Computed values

When MnB<sub>2</sub> (space group Pmmn) is calculated with optPBE-vdW, the net spin moment is 0.10 μB per atom. In the lab, MnB2 (AlB2 type, P6/mmm) shows a saturation moment per atom of 0.0833 μB (bulk magnetic measurements).
We ran DFT-PBEsol on Zr<sub>2</sub>Mo<sub>2</sub>CrC<sub>5</sub> (space group R3m) (-1% uniaxial strain along [0001]) and found that its net spin moment is 0.16 μB per atom.
We ran DFT-r2SCAN on SrFe<sub>2</sub>O<sub>6</sub> (space group P6<sub>3</sub>/mcm) (remark: not the ground state) and found that its net spin moment is 0.67 μB per atom.
When FeCo<sub>2</sub>Ni<sub>2</sub>Pt (space group Amm2) (Amm2 order with 50% unlike pairs) is calculated with DFT-r2SCAN, the net spin moment is 1.42 μB per atom.
We ran DFT-HSE06 on CrHgO<sub>2</sub> (space group R-3m) (spins parallel) and found that its net spin moment is 0.57 μB per atom.
When PuGa<sub>2</sub> (space group P6/mmm) (+2.25% biaxial strain in the (11-20) plane) is calculated with PBEsol+SOC, the net spin moment is 1.66 μB per atom.
When Ir12Co2Ni (space group I4/m) (+1.6% biaxial strain in the (001) plane, other dimensions held) is calculated with rMS-RPBEl, the net spin moment is 0.34 μB per atom.
We ran DFT-r2SCAN on MgFeIr (space group Imma) (spins up-down-up-down) and found that its net spin moment is 0.00 μB per atom.
We ran DFT-HSE06 on ScTi<sub>2</sub>VO<sub>6</sub> (space group R3) (remark: doubtful: the run may have ended in a false, metastable or unconverged electronic or spin state) and found that its net spin moment is 0.20 μB per atom.
When GdYO4 (space group Cm) (on the lattice of LuYO4) is calculated with TM, the net spin moment is 1.17 μB per atom.
We ran DFT-PBEsol on MnNi<sub>6</sub>Hg (space group P-6m2) and found that its net spin moment is 0.75 μB per atom.
We ran BEEF-vdW on CoNiCl<sub>6</sub> (space group P-31m) and found that its net spin moment is 0.12 μB per atom.
We ran MS-B86bl on ZrFe2Sn (space group Fm-3m) (on the lattice of ZrRu2Sn) and found that its net spin moment is 0.98 μB per atom.
When FeB (space group Cmcm) (+1.5% uniaxial strain along [010]) is calculated with DFT (LDA), the net spin moment is 0.55 μB per atom. Measurements on FeB (Pnma) find a net moment of 0.55 μB/atom (from magnetic isotherms, on a polycrystal).
We ran WC on Co2AgAl4 (space group R-3m) (spins alternating (11-20) planes) and found that its net spin moment is 0.00 μB per atom.
We ran BEEF-vdW on PtCo<sub>5</sub> (space group P-62m) and found that its net spin moment is 1.43 μB per atom.
We ran DFT (LDA) on CuAl2-type FeGe<sub>2</sub> and found that its net spin moment is 0.29 μB per atom.
We ran DFT-PBEsol on Ta<sub>2</sub>CrFe (space group P4<sub>2</sub>/mmc) and found that its net spin moment is 0.05 μB per atom.
We ran DFT-r2SCAN on CrV2CN2 (space group I4/mmm) (on the lattice of CrNb2CN2) (remark: doubtful) and found that its net spin moment is 0.92 μB per atom.
We ran optB88-vdW+U on Cd<sub>5</sub>NiO<sub>6</sub> (space group P31m) (remark: doubtful: the run may have ended in a false, metastable or unconverged electronic or spin state) and found that its net spin moment is 0.18 μB per atom.
When Tl<sub>2</sub>CoSnTe<sub>4</sub> (space group I-42m) is calculated with DFT-r2SCAN, the net spin moment is 0.00 μB per atom.
We ran DFT-r2SCAN on Fe<sub>4</sub>NiGa<sub>2</sub> (space group R-3m) (-1.5% biaxial strain in the (0001) plane) and found that its net spin moment is 1.41 μB per atom.
When BaIrSiO<sub>6</sub> (space group P312) is calculated with DFT-PBEsol, the net spin moment is 0.15 μB per atom.
When FeNi2B (space group Pnma) (+1.5% biaxial strain in the (001) plane, other dimensions held) is calculated with TM, the net spin moment is 0.73 μB per atom.